Calculated properties

When tetragonal SiRuGe (P4/nmm, No. 129) is calculated with GGA-PBEsol (remark: without LO-TO splitting), the highest zone-center phonon frequency is 451 cm⁻¹.
When rutile SnO₂ (uniaxial [001] strain of +0.5%) is calculated with rigid-ion Morse (force field) (remark: without LO-TO splitting), the highest zone-center phonon frequency is 856 cm⁻¹. Experimentally, unstrained SnO2 (rutile, P42/mnm) has a highest zone-centre phonon of 777 cm⁻¹ (single crystal, B2g mode).
We ran GGA-PBEsol on tetragonal ordered Hf₀.₅Ti₀.₅B (P4/mmm, No. 123) (remark: without LO-TO splitting) and found that its highest zone-center phonon frequency is 633 cm⁻¹.
We ran GGA-PBEsol on wurtzite InP (P63mc) (remark: without LO-TO splitting) and found that its highest zone-center phonon frequency is 326 cm⁻¹. Measurements on InP (zinc blende, F-43m) find a highest zone-centre phonon of 305 cm⁻¹ (single crystal, 300 K, Raman scattering).